Computed values

Calculations on the (010) surface of PtCuSn2 [Pnnm] (3.5 Å film) with PBEsol yield an average distance from each atom to its closest neighbor of 2.605 Å, a z_max − z_min of the slab's atomic positions of 1.792 Å and a shortest interatomic distance of 2.605 Å.
Calculations on a neutral vacancy on the hydrogen sublattice in cubic rubidium magnesium hydride (supercell size: 40 atoms) with PBEsol+D3(BJ) (remark: doubtful: a missing or small moment may come from starting with too little spin, or none) yield a total magnetic moment per cell of 0.000 μ_B and a largest local magnetic moment (spin contribution) of 0.000 μ_B.
Calculations on TaNbO₅ [Cm] with PBE yield a calculated largest energy gap near the Fermi level of 2.194 eV and a calculated energy of the lowest unoccupied state relative to the highest occupied state of 2.194 eV.
Calculations on LaGa₂ [Imma] with PBEsol yield a volume per atom of 22 Å^3/atom. In the lab, LaGa2 (P6/mmm) shows a volume of 23.72 Å³/atom (293 K, diffraction).
With PBEsol, we obtain for HfWFe₄ [P6₃mc] (remark: doubtful) a density of states N(E) averaged over approximately EF ± 0.4 eV of 1.251 states/eV per atom, a spin polarization around the Fermi energy of 1.80 % and a largest local magnetic moment (spin contribution) of 1.064 μ_B.
With PBE, we obtain for Na₂BiSbO₄ [C2] a formation enthalpy of -1.5 eV per atom.
Calculations on an atomically thin sheet of rucklidgeite (PbBi₂Te₄) [R3̄m] (layer count 1) with rev-vdW-DF2 yield a cleavage energy Ecl of 0.3 J m-2.
With PET-MAD-S 1.6+D3(BJ) (machine-learned potential), we obtain for the (111) face of vacancy-ordered double perovskite cesium hexaiodostannate (13.3 Å thick film) a surface formation energy of 0.1 J m-2.
With HSE06@PBE, we obtain for Ga₃Al₃As₂PSb₃ [P31m] a calculated band-gap energy of 0.7 eV.
Calculations on In₂BiTe₃ [P3̄m1] with PBEsol yield a wavenumber of the lowest-lying optical phonon at the Brillouin zone centre (negative if imaginary) of 51.10 cm⁻¹.
Calculations on the (100) surface of AgBiSCl2 [Cmcm] (6.0 Å film) with PBE yield a surface formation energy of 0.2 J m-2.
With r2SCAN, we obtain for the (111) face of L12 MgAg₃ [Pm3̄m] (4.7 Å thick film) a surface formation energy of 0.9 J m-2.
With PBEsol, we obtain for ordered Sn₀.₅Ge₀.₅ [R3̄m] a formation enthalpy of 0.1 eV per atom.
With LDA, we obtain for face-centered cubic silver an average band velocity magnitude at EF of 14.12 10⁵ m/s.
With PBEsol, we obtain for antimony substituting for selenium in Mg₆S₅Se [P3m1] (substituted fraction x = 1/4) a substitution energy E_sub of 3.4 eV.
With PET-OMat-S (machine-learned potential), we obtain for aluminum substituting for cadmium (site 3 of 3) in Th₈Cd₃Cu [P422] (substituted fraction x = 1/6) a substitution energy E_sub of -0.6 eV.
With PBE, we obtain for ordered Zr₀.₅Ti₀.₅O₂ [P2/c] a formation enthalpy of -3.3 eV per atom. Experiment gives ZrTiO4 (Pbcn) a formation enthalpy of -2024.1 kJ/mol (298 K).
With PBE, we obtain for gallium substituting for aluminum in Heusler VMn₂Al (substituted fraction x = 1/8) (remark: doubtful) a unit-cell parameter a of 5.811 Å, a mean distance between the dopant and its 8 nearest neighbours of 2.524 Å and a volumetric strain based on volume per atom of -0.025 %.
With PBE+D3(BJ), we obtain for an atomically thin sheet of antimony sulfide [C2/m] (layer count 1) an ionization potential (IP) of 6.1 eV.
Calculations on Ti₃Nb₂Ru₅ [P2/m] with BLYP yield a calculated band-gap energy of 0.0 eV.
With PBE, we obtain for oxygen substituting for nitrogen in rocksalt titanium nitride [Fm3̄m] (doped with 3.7% oxygen) a density of states N(E) averaged over approximately EF ± 0.4 eV of 0.423 states/eV per atom.
With PBE, we obtain for a (001)-oriented film of iron (film thickness ~10 Å) a density of states N(E) averaged over approximately EF ± 0.2 eV of 1.160 states/eV per atom, a spin polarization around the Fermi energy of -12.43 % and a largest local magnetic moment (spin contribution) of 2.920 μ_B.
Calculations on GeSb₂SeTe₃ [R3m] with HSE06 (remark: doubtful: the k-points may have missed a band edge, or a crossing of bands) yield a calculated band-gap energy of 0.3 eV.
With PBEsol, we obtain for a neutral vacancy in fcc iridium (27-atom simulation cell, with respect to the elemental phases) a formation energy of 2.4 eV. As measured, Ir (Fm-3m) has a vacancy formation energy of 1.97 eV.
Calculations on tin substituting for titanium (site 3 of 3) in Hf₂Ti₅N₇ [P1̄] (substituted fraction x = 1/10) with r2SCAN+SOC yield a density of states N(E) averaged over approximately EF ± 0.4 eV of 0.375 states/eV per atom.
With PBEsol, we obtain for the (101) face of ditantalum silicide [I4/mcm] (7.8 Å thick film) an average distance from each atom to its closest neighbor of 2.567 Å, a z_max − z_min of the slab's atomic positions of 6.229 Å and a shortest interatomic distance of 2.489 Å.
With PBEsol, we obtain for the (112̄0) face of CoPdNi [P3m1] (5.2 Å thick film) a magnetization M of 1.0 Bohr magnetons per atom.
Calculations on pyrite-type PtSb2 [Pa-3] with SCAN yield a calculated band-gap energy of 0.0 eV. Measurements on it find a band gap of 0.1 eV.
Calculations on the (100) face of orthorhombic copper diselenide (12.4 Å thick film) with PBE (remark: doubtful: it includes the strain energy of another functional's geometry) yield a surface formation energy of 0.3 J m-2.
Calculations on the (11-20) surface of PbCdSeTe [R3m] (4.4 Å film) with PBE yield a calculated band-gap energy of 2.0 eV.
With PBEsol, we obtain for Cs₂ScTlCl₆ [Fm3̄m] a formation enthalpy of -2.0 eV per atom.
Calculations on a neutral vacancy on the tellurium sublattice in cadmium telluride [I4̄m2] (+0.75% biaxial strain in the (001) plane, 32-atom supercell) with PBEsol yield an average outward relaxation of the first-neighbor shell around the defect of -0.108 Å and a largest displacement magnitude among host-lattice atoms of 0.893 Å.